When NbS₂ (niobium disulfide) (space group C2/m) is calculated with PBEsol+DMFT, the largest lasting moment of a d shell in the paramagnet is 0.161 μB, the largest instantaneous moment of a d shell is 1.675 μB and the mass enhancement of the quasiparticles is 1.117.
When ScHfMo₄ (space group F-43m) (5 GPa) is calculated with PET-OMat-S (machine-learned potential), the lowest optical phonon at the zone centre (negative if imaginary) is 137.7 cm⁻¹.
When unstrained SiO2 (P3221) is measured, the volume is 12.58 Å³/atom (298 K, diffraction). We ran PBEsol on SiO₂ (silica) (space group P6₃22) (+0.8% [0001] uniaxial strain) and found that its volume is 15.9 Å³ per atom.
When BaLaAg₂Sn₂ (space group P-3m1) is calculated with MACE-MPA-0 (machine-learned potential), the bulk modulus is 37 GPa.
We ran HSE06 on Ca₂RuNiGe₂ (space group P-4m2) and found that its bulk modulus is 67 GPa.
We ran r2SCAN on TiNb₃ (space group Fm-3m) (at the lattice parameters of TiW₃) and found that its density of states within about 0.2 eV of the Fermi level is 1.576 states/eV per atom and its mean Fermi velocity is 4.609 10⁵ m/s.
We ran r2SCAN on TaMoRu₄Rh₂ (space group P4/mmm) and found that its resistivity at 300 K is 15.4 μΩ cm.
We ran HSE06 on InSbGeTe₄ (space group R3m) (biaxially strained by +2% in the (0001) plane, cell otherwise fixed) and found that its theoretical smallest direct gap is 0.972 eV.
We ran MACE-MPA-0 (machine-learned potential) on Fe3PbGe2 (space group P-6m2) and found that its lowest optical phonon at the zone centre (negative if imaginary) is 96.39 cm⁻¹.
When Ti₂Pt₂GePb (space group R3m) is calculated with EV93, the mean electron mass is 0.69 electron masses.
When NbGaBr₆ (space group R-3) is calculated with PET-MAD-S 1.6 (machine-learned potential), the bulk modulus is 10 GPa.
When BaCa₃O₄ (space group Cmmm) is calculated with PBEsol, the energy of formation is -2.83 eV per atom.
We ran r2SCAN on Ca₄Po₃Te (space group Pm-3m) and found that its static permittivity is 12.5.
When Hf₂TiRh₃ (space group P4/mmm) is calculated with PET-OMat-S (machine-learned potential), the energy of formation is -0.81 eV per atom.
When Sr₂AgAuAsPO₈ (space group Amm2) is calculated with HSE06, the theoretical band gap is 2.53 eV.
When SrAg₂S₂ (space group I4/mmm) is calculated with SevenNet-0 (machine-learned potential), the elastic constant C44 is 1.43 GPa, the Poisson's ratio (Hill average) is 0.419, the longitudinal speed of sound in a polycrystal is 3.529 km/s, the transverse speed of sound in a polycrystal is 1.315 km/s and the elastic Debye temperature is 159.0 K.
We ran PET-OMAD-S (machine-learned potential) on HfNbC (space group R3m) and found that its elastic constant C44 is 9.77 GPa, its Poisson's ratio (Hill average) is 0.422, its longitudinal speed of sound in a polycrystal is 4.271 km/s, its transverse speed of sound in a polycrystal is 1.573 km/s and its elastic Debye temperature is 215.9 K.
We ran PBEsol on MoFe₂Al (space group Fm-3m) (remark: not the ground state) and found that its energy of formation is -0.21 eV per atom.
We ran PBEsol on Ba₂SrSnO (space group P4/mmm) and found that its bulk modulus is 44 GPa.
We ran LMBJ on SnPt₂Se₆ (space group C2/m) (remark: doubtful) and found that its mean electron mass is 0.52 electron masses.
We ran HSE06 on Mg₂YSi₂ (space group P4/mmm) (ε_biax = +1.6% in the (001) plane) (remark: without LO-TO splitting) and found that its top optical phonon is 480 cm⁻¹.
When In₂S (indium(I) sulfide) (space group Cmcm) (ε_biax = -4.5% in the (001) plane) is calculated with r2SCAN, the longest distance from S to its first shell of neighbours is 3.013 Å and the strain normal to the (001) plane is 1.137 %.
When ScZrV₂Sb₂ (space group I4mm) is calculated with PET-OMAD-S (machine-learned potential), the elastic constant C44 is 53.41 GPa, the Poisson's ratio (Hill average) is 0.334, the longitudinal speed of sound in a polycrystal is 5.026 km/s, the transverse speed of sound in a polycrystal is 2.507 km/s and the elastic Debye temperature is 315.4 K.
When Ca₄Sc₆O₁₃ (space group I-43m) is calculated with r2SCAN, the lattice constant a is 9.377 Å, the density is 2.570 g/cm³, the mean distance to the nearest neighbour is 2.042 Å and the mean distance from Sc to its 4 nearest neighbours is 1.975 Å.